Computed values

wurtzite gallium(III) phosphide, +1.5% biaxial strain in the (10-10) plane, other dimensions held | DFT (r2SCAN) | calculated band gap: 1.63 eV; vs observed: GaP (wurtzite, P63mc): band gap = 2.13 eV (nanostructure, 4 K)
B1 indium(II) selenide | PET-MAD-S 1.6 (machine-learned potential) | ΔE<sub>f</sub>: -0.56 eV per atom; vs observed: InSe (phase not stated): formation enthalpy = -28.2 kcal/mol (298 K, combustion calorimetry)
TeSe<sub>3</sub>O (P1, #1) | DFT (PBEsol) | bulk modulus: 16 GPa
Cd<sub>6</sub>Ga<sub>2</sub>N (Fm-3m, #225) | PET-OMAD-S (machine-learned potential) | ΔE<sub>f</sub>: 0.21 eV per atom
PbCu<sub>2</sub>O<sub>3</sub> (Cmmm, #65), on the lattice of BaCu2O3 | MACE-MPA-0 (machine-learned potential) | minimum optical phonon frequency ω<sub>min</sub> at the Γ point (imaginary modes negative): -194.4 cm^-1
SrHSI (P63mc) | MN15 | calculated band gap: 5.71 eV
ZnFeSb (P4/nmm), on the lattice of CuFeSb | hybrid DFT (HSE06) | magnetic moment: 1.00 μB per atom
K<sub>3</sub>Lu<sub>3</sub>SeS<sub>5</sub> (P31m, #157) | DFT (PBEsol) | ΔE<sub>f</sub>: -1.82 eV per atom
Ca<sub>2</sub>CoO<sub>3</sub> (P-3m1, #164), on the lattice of Ca2MnO3 | hybrid DFT (HSE06) (remark: doubtful) | calculated band gap: 4.08 eV
SbNS2Cl6 (Immm), at 1.5 GPa | PBEsol+D3 | minimum optical phonon frequency ω<sub>min</sub> at the Γ point (imaginary modes negative): -30.09 cm^-1
Ca<sub>4</sub>HgO<sub>5</sub> (I4/m, #87) | DFT (r2SCAN) | ΔE<sub>f</sub>: -2.65 eV per atom
In<sub>2</sub>SnPb (I-4m2, #119), -1% uniaxial strain along [010] | DFT (r2SCAN) | minimum optical phonon frequency ω<sub>min</sub> at the Γ point (imaginary modes negative): 44.75 cm^-1
WZ aluminium arsenide | hybrid DFT (HSE06) | calculated band gap: 2.41 eV; vs observed: AlAs (F-43m): band gap = 2.17 eV (indirect, approximate)
GeSi<sub>2</sub>C<sub>2</sub>Sn (P3m1, #156) | TPSS | calculated band gap: 0.00 eV
NbOCl<sub>2</sub>Br (C2/m, #12), at 2 GPa | HSE06+D3(BJ) | calculated band gap: 3.16 eV
cubic trisilicon tetranitride, +5.4% shear strain between [001] and [110] | HSE06+BSE | n at 589 nm including e–h interaction: 2.338; vs observed: unstrained Si3N4 (phase not stated): refractive index = 2.03 (at 589 nm)